DFT results

hexagonal Hf2TiN (No. 194) by HSE06 hybrid DFT -> lowest optical-branch frequency at the BZ center (negative for an imaginary mode) 45.61 cm⁻¹
PtTe (R-3m), -1.6% biaxial strain in the (0001) plane by optB88-vdW -> mean atomic volume 24.3 Å3/atom [experiment: unstrained PtTe (R-3m): volume = 22.65 Å³/atom (diffraction)]
orthorhombic MoRu (No. 51), in the MoPt lattice by DFT-LDA -> calculated electronic band gap 0.00 eV [experiment: unstrained Mo0.5Ru0.5 (alloy): band gap = 0 eV (a metal, no gap)]
hexagonal TaHfInC (No. 187), in the TaNbInC lattice by r2SCAN meta-GGA -> mean nearest-neighbour (NN) spacing 2.399 Å, average distance from the Hf site to its 3 nearest neighbors 2.223 Å
orthorhombic VMo2NbC4 (No. 65) by HSE06 hybrid DFT -> calculated electronic band gap 0.00 eV
BaMgTe2 (P4/mmm) by DFT-LDA -> mean atomic volume 34.4 Å3/atom
tetragonal Mn2Sb (No. 129) by GGA-PBEsol (remark: not the ground state) -> lattice parameter along the a axis 3.863 Å, c 6.216 Å, volumetric mass density 8.294 g/cm3, mean nearest-neighbour (NN) spacing 2.611 Å [experiment: a = 4.08, c = 6.55 Å (C38), density = 7 g/cm³ (tetragonal, 298 K)]
ZnHfN2 (P3m1), +1.5% uniaxial strain along [0001] by HSE06 hybrid DFT -> calculated direct band gap 3.500 eV
C54 TiSi2 (Fddd), -3.6% biaxial strain in the (001) plane, other dimensions held by HSE06 hybrid DFT (remark: without LO-TO splitting) -> highest-frequency Γ mode without LO–TO splitting 473 cm⁻¹
K2LiScI6 (I4/m) by GGA-PBEsol (remark: doubtful) -> mh* (harmonic average over directions) 0.916 mₑ
SrGaSi (I41md) by DFT-LDA -> N(E) within ~0.2 eV of EF 0.434 states/eV per atom
ZrO2 (Pca21) by HSE06 hybrid DFT -> calculated electronic band gap 5.47 eV [experiment: ZrO2 (phase not stated): band gap = 5.8 eV (indirect)]
monoclinic ZrTiGe2Si2 (No. 5) by rSCAN (remark: doubtful: it includes the strain energy of another functional's geometry) -> formation energy -0.45 eV/atom
MgPb2I6 (C2/m), -3% uniaxial strain along [010] by r2SCAN+D3(BJ) -> lowest optical-branch frequency at the BZ center (negative for an imaginary mode) 15.58 cm⁻¹
tetragonal LuSc3In4 (No. 139) by GGA-PBEsol -> mean atomic volume 22.2 Å3/atom
full-Heusler LuPd2Sn, [001], [110] shear strain component = +0.75% by r2SCAN meta-GGA -> mean nearest-neighbour (NN) spacing 2.871 Å, distance from tin to the closest atom in its first coordination shell 2.867 Å, first-shell Sn bond distance (max.) 2.906 Å
orthorhombic SrGa2S2Se2 (No. 66) by r2SCAN+D4 -> mean atomic volume 25.1 Å3/atom
tetragonal BaNi2P2 (No. 139), (001) in-plane biaxial strain of +3.6% by vdW-DF3-opt1 -> mean atomic volume 18.5 Å3/atom
cubic Li (No. 229) by GGA-PBEsol -> resistivity ρ at 300 K 11.1 μΩ cm [experiment: resistivity = 9.35 μΩ cm (298 K, conductivity)]
cubic Cu7Al (No. 225) by optB88-vdW -> N(E) within ~0.2 eV of EF 0.256 states/eV per atom
tetragonal TiCoAg (No. 107) by PET-OMat-S (machine-learned potential) -> bulk elastic modulus 127 GPa
monoclinic Y5P (No. 12) by HSE06 hybrid DFT -> mean atomic volume 31.3 Å3/atom
tetragonal CaSr3S4 (No. 123) by GGA-PBEsol -> θD from the mean sound velocity 358.4 K
cubic NaBaScWO6 (No. 216) by DD-PBE0 -> calculated direct band gap 3.967 eV
La2Y2PSbBi2 (P2/m), -2.4% biaxial strain in the (100) plane by r2SCAN meta-GGA -> mean atomic volume 30.7 Å3/atom
tetragonal CuAgHgSnS4 (No. 82), (001) in-plane biaxial strain of +2.25% by PET-MAD-S 1.6 (machine-learned potential) -> lowest optical-branch frequency at the BZ center (negative for an imaginary mode) 37.08 cm⁻¹
1T-PtTe2 by vdW-DF2 (remark: without LO-TO splitting) -> highest-frequency Γ mode without LO–TO splitting 143 cm⁻¹
tetragonal MgTiCuIn (No. 99) by GGA-PBEsol -> bulk elastic modulus 82 GPa
rhombohedral Pb5Ge2Si3 (No. 160), in the Sn5Ge2Si3 lattice by GGA-PBEsol (remark: doubtful) -> N(E) within ~0.2 eV of EF 0.371 states/eV per atom
trigonal RbNaTeCl6 (No. 149) by DD-RSH-CAM -> calculated electronic band gap 5.48 eV
monoclinic Ga2Se2S (No. 8), -4.5% biaxial strain parallel to (100), zero out-of-plane strain by rVV10 -> lowest optical-branch frequency at the BZ center (negative for an imaginary mode) 36.41 cm⁻¹
monoclinic Pb2O3 (No. 14), +2% [100] uniaxial strain by r2SCAN meta-GGA (remark: without LO-TO splitting) -> highest-frequency Γ mode without LO–TO splitting 566 cm⁻¹